Calculations on Fe2GeO4F in C2/c with r2SCAN+U yield a largest atomic moment of 3.96 μB, a magnetisation of 0.00 T and a lead of parallel spins over the best other order of -17 meV per magnetic atom.

With r²SCAN, we obtain for MgZnTiO4 in #95 a density of 4.49 g/cm³, an energy above competing phases of -8 meV/atom and a cohesive energy of 5.54 eV/atom.

Calculations on Hf2BeAl3 in #194 with r²SCAN yield a density of 7.68 g/cm³, an energy above competing phases of 31 meV/atom, a cohesive energy of 4.97 eV/atom and a states at Fermi level of 0.44 per eV per atom.

Calculations on SrCuSi in #194 with r²SCAN yield a net moment of 0.0 μB/atom.

Calculations on NbCo3B4 in P63/m with PBE yield an energy of formation of -0.4 eV/atom.

With PBE, we obtain for Cr2GeAs in P21 an energy of formation of 0.0 eV/atom.

With PBE, we obtain for M-type ytterbium orthotantalate a theoretical band gap of 0.0 eV.

With r²SCAN, we obtain for CaBi2F8 in #139 a density of 5.85 g/cm³, an energy above competing phases of 72 meV/atom and a cohesive energy of 4.23 eV/atom.

With PBEsol, we obtain for disodium disulfate in #1 a net moment of 0.0 μB/atom.

Calculations on Li2Mn2Hg13O3 in #8 with r²SCAN yield an energy of formation of -0.7 eV/atom.

With r2SCANh, we obtain for Li4CuAlSe4 in #111 an energy of formation of -1.1 eV/atom.

With HSE06, we obtain for Na2CuSb in #63 a net moment of 0.0 μB/atom.

With r²SCAN, we obtain for CoV2S4 in #12 (spin polarisation off) a density of 4.78 g/cm³, a cohesive energy of 4.63 eV/atom and a states at Fermi level of 0.554 per eV per atom.

With r2SCAN+U, we obtain for Fe2BrF5 in #44 a largest atomic moment of 4.01 μB, a magnetisation of 0.00 T and a lead of parallel spins over the best other order of -134 meV per magnetic atom.

With HSEsol, we obtain for Ag2CdI4 in I-42m an energy of formation of -0.5 eV/atom.

Calculations on Sr2Fe2O5 in #123 with r²SCAN yield a volume of 13 Å³/atom. Measurements on Sr2Fe2O5 (Ima2) find a volume of 13.57 Å³/atom (diffraction).

Calculations on EuMgAg in #62 with PBE yield a largest atomic moment of 6.83 μB, a magnetisation of 0.00 T, a size of the spin polarisation at Fermi level of 0.0 % and a lead of parallel spins over the best other order of -3 meV per magnetic atom.

With RPBE, we obtain for Be28Al3C14N3 in #44 (compare: mixture) a volume in RPBE of 7.44 Å³ per atom and a formation energy in RPBE of -0.297 eV per atom.

With r²SCAN, we obtain for Co2OBr2 in I-4m2 an energy of formation of -0.8 eV/atom.

Calculations on RhRuS3 in #155 with PBE yield an energy of formation of -0.4 eV/atom.

With HSE06, we obtain for Rb2BaPuO6 in #148 a theoretical least direct gap of 2.49 eV.

With r²SCAN, we obtain for LiLaMgIrO6 in #146 a volume of 12 Å³/atom.

With r²SCAN, we obtain for ZrNi4As2 in P42/mnm a mismatch between the filled Ni d states and palladium's of 0.50 eV.

Calculations on Sr2BiScO6 in #225 with r2SCANh yield an energy of formation of -2.6 eV/atom.

With PBE, we obtain for Sc5Re2O12 in C2/m a net moment of 0.0 μB/atom.

Calculations on Cu2Mn3Te4 in I-42m with r2SCAN+rVV10 yield a net moment of 0.0 μB/atom.

With r²SCAN, we obtain for bromine(V) fluoride in #79 an energy of formation of -1.0 eV/atom.

Calculations on Chevrel-phase Mo3Se4 (spin polarisation off) with r²SCAN yield a volume of 22 Å³/atom. In the lab, Mo3Se4 (R-3) shows a volume of 21.06 Å³/atom (diffraction).

With r²SCAN, we obtain for LaPdBi in F-43m an energy given off on taking up N2 of 0.80 eV per molecule and a mass that the first step takes up as N2 of 2.3 %.

With PBE, we obtain for MgRu2Si2 in #139 a volume of 16 Å³/atom.

With r²SCAN, we obtain for ScB2CO6 in #1 a net moment of 0.0 μB/atom.

With r2SCAN+U, we obtain for CuMnF4 in C2/m a volume of 12 Å³/atom.